Simulation summary

Within r2SCAN meta-GGA, Al2GaN3 in P-3m1, no. 164 (+1.2% shear deformation between [0001] and [1-100]) is found to have a calculated smallest direct gap of 4.686 eV. As measured, Al2GaN3 (alloy, P63mc) has a band gap of 4.87 eV (film, optical transmittance and reflectance).